Computed values

Q: What does the Hubbard-I limit (on PBEsol, with multiplets scaled to measurement) give for hexagonal DyZnGa (space group P63/mmc, #194)?
A: The valence of the f ion in the Hubbard-I limit is 3 and the Hubbard-I excitation energy for fⁿ → fⁿ⁺¹ + valence-band hole is 2.3 eV.